Simulation summary

Al3As2Sb (No. 44), biaxial ε_∥ = +1.5%, (010) plane by DFT (r2SCAN) => cell parameter a 4.195 Å, length of lattice vector b 12.30 Å, c 5.927 Å, mass per unit volume 3.829 g/cm³, average nearest-neighbor distance 2.505 Å, distance from antimony to the closest atom in its first coordination shell 2.653 Å
AlNbO4 (aluminum orthoniobate) (No. 216), at p = 2 GPa by DFT (r2SCAN) => cell parameter a 8.220 Å, mass per unit volume 2.199 g/cm³, average nearest-neighbor distance 1.748 Å, distance from aluminum to the closest atom in its first coordination shell 1.732 Å, distance from aluminum to the furthest atom in its first coordination sphere 1.732 Å, change in cell volume -1.920 %
LaFe2C2 (No. 69) by DFT (r2SCAN) => cell parameter a 4.869 Å, length of lattice vector b 4.870 Å, c 10.39 Å, mass per unit volume 7.400 g/cm³, average nearest-neighbor distance 2.135 Å, avg. distance from Fe to its 4 NNs 1.918 Å
Ta3TiC4 (No. 47) by DFT (r2SCAN) => cell parameter a 3.133 Å, length of lattice vector b 4.436 Å, c 6.265 Å, mass per unit volume 12.18 g/cm³, average nearest-neighbor distance 2.204 Å
SrTeF6 (No. 12) by DFT (PBEsol) => cell parameter a 10.95 Å, length of lattice vector b 6.337 Å, c 6.320 Å, mass per unit volume 3.055 g/cm³, average nearest-neighbor distance 2.119 Å, ∠(a, c) of the conventional cell 125.3 deg
Mg5Zn2O7 (I4/mmm), at 10 GPa by DFT (r2SCAN) => cell parameter a 2.936 Å, c 29.03 Å, mass per unit volume 4.835 g/cm³, average nearest-neighbor distance 2.063 Å, distance from zinc to the closest atom in its first coordination shell 2.076 Å, distance from zinc to the furthest atom in its first coordination sphere 2.101 Å
NbMoCN (R3m), at 10 GPa by DFT (r2SCAN) => cell parameter a 3.102 Å, c 15.09 Å, mass per unit volume 8.513 g/cm³, average nearest-neighbor distance 2.124 Å, distance from carbon to the closest atom in its first coordination shell 2.066 Å, distance from carbon to the furthest atom in its first coordination sphere 2.168 Å
L10 VPt, biaxial ε_∥ = +2%, (001) plane by DFT (r2SCAN) => cell parameter a 2.738 Å, c 3.831 Å, mass per unit volume 14.22 g/cm³, average nearest-neighbor distance 2.724 Å, distance from platinum to the closest atom in its first coordination shell 2.724 Å, distance from platinum to the furthest atom in its first coordination sphere 2.738 Å; vs lab value: unstrained VPt (P4/mmm): a = 2.694, c = 3.88 Å (diffraction)
ordered AlP0.5As0.25Sb0.25 (No. 160), at p = 4 GPa by DFT (r2SCAN) => cell parameter a 3.960 Å, c 39.00 Å, mass per unit volume 3.447 g/cm³, average nearest-neighbor distance 2.389 Å, distance from antimony to the closest atom in its first coordination shell 2.533 Å, distance from antimony to the furthest atom in its first coordination sphere 2.609 Å
VNi5 (Cmmm) by DFT (PBEsol) => cell parameter a 3.489 Å, length of lattice vector b 10.38 Å, c 3.518 Å, mass per unit volume 8.974 g/cm³, average nearest-neighbor distance 2.441 Å, avg. distance from V to its 12 NNs 2.459 Å
LiBrF4 (No. 82) by DFT (r2SCAN) => cell parameter a 6.428 Å, c 4.382 Å, mass per unit volume 2.987 g/cm³, average nearest-neighbor distance 1.877 Å, avg. distance from Br to its 4 NNs 1.911 Å
ordered In0.5Ga0.5N (No. 160), biaxial ε_∥ = +2%, (0001) plane by DFT (r2SCAN) => cell parameter a 3.427 Å, c 16.41 Å, mass per unit volume 6.344 g/cm³, average nearest-neighbor distance 2.011 Å, distance from gallium to the closest atom in its first coordination shell 1.927 Å, distance from gallium to the furthest atom in its first coordination sphere 2.062 Å